MS2 predicts that rhombohedral ordered PbS₀.₈Se₀.₂ (space group R3̄m) has a calculated minimum direct energy gap of 0.366 eV.
PBEsol gives the (101) surface of SrCo2P2 (space group I4/mmm) (3.5 Å film) a surface energy per unit area of 1.4 J m-2.
r²SCAN gives a neutral O vacancy in BeTeO4 (space group I-4) (30-atom cell) a calculated widest band gap in the vicinity of the Fermi level of 2.454 eV and a calculated HOMO-LUMO gap of 2.454 eV.
r²SCAN predicts that the (112̄0) facet of rhombohedral NaBiS₂ (sodium bismuth sulfide) (space group R3̄m) (8.0 Å film) has a calculated minimum direct energy gap of 2.279 eV. In experiments on NaBiS2 (alloy, Fm-3m), the band gap is 1.4 eV (nanostructure, optical absorption).
PET-OMat-S (machine-learned potential) predicts that a neutral nitrogen vacancy (V(N)) (site 1 of 3) in orthorhombic ordered Sc₀.₇₅In₀.₂₅N (space group Pmmm) (32-atom cell, from the pure elements) has a formation energy of 4.0 eV.
r²SCAN predicts that Lu2CdS4 (space group Fd-3m) has a lattice parameter a of 11.08 Å. Experiment gives Lu2CdS4 (Fd-3m) a = 11.045 Å (spinel).
PBEsol gives the (110) surface of LiPdAgIn (space group F-43m) (9.0 Å film) a density of electronic states g(E) within roughly 0.2 eV on either side of the Fermi level of 0.452 states/eV per atom.
PBE predicts that a neutral silicon-on-germanium antisite defect (Si(Ge)) (4-fold site) in monoclinic ordered Sn₀.₅Ge₂Si₀.₅N₄ (space group C2/m) (28-atom cell) has a calculated widest band gap in the vicinity of the Fermi level of 1.243 eV and a calculated HOMO-LUMO gap of 1.243 eV.
PET-OMat-S+D3(BJ) (machine-learned potential) gives As substituting for S in 2H-MoS2 (space group P63/mmc) (under +3.6% of biaxial strain in the (0001) plane, 1 in 16) a substitution energy E_sub of 1.6 eV.
PBEsol gives a (110)-oriented film of Ba₂YNbO₆ (BYNO) (about 9 Å thick, with Se for the outermost O) a workfunction of 4.1 eV.
PBEsol gives monoclinic ordered Ba₀.₅Sr₀.₅Si₂ (space group P2/m) a lattice parameter a of 5.140 Å, a unit cell dimension b of 4.022 Å and a lattice parameter c of 6.912 Å.
LDA gives the (100) surface of AuSn2 (space group Pbca) (3.5 Å film) a density of electronic states g(E) within roughly 0.2 eV on either side of the Fermi level of 0.470 states/eV per atom.